{"formula": "Pd2CuSn intermetallic", "sg": "P4/mmm", "xc": "rev-vdW-DF2", "C13 [GPa]": 118.1, "C33 [GPa]": 184.5, "C44 [GPa]": 51.76, "isotropic Poisson ratio (VRH)": 0.356, "longitudinal wave velocity of the polycrystalline aggregate [km s⁻¹]": 4.379, "vt (polycrystal) [km s⁻¹]": 2.071}
{"formula": "rock salt calcia", "sg": "Fm-3m", "case": "biaxially strained by -1.2% in the (110) plane", "xc": "MACE-MPA-0 (machine-learned potential)", "average volume per atom [Å³ per atom]": 13.9, "measured": "unstrained CaO (Fm-3m): volume = 13.97 Å³/atom (293 K, diffraction)"}
{"formula": "InAl2P3", "sg": "C2/m", "case": "at 1 GPa", "xc": "PBEsol", "average volume per atom [Å³ per atom]": 22.1}
{"formula": "Cd3Zn2Te5", "sg": "Cm", "case": "-1.6% biaxial strain in the (100) plane", "xc": "r2SCAN", "average volume per atom [Å³ per atom]": 31.8}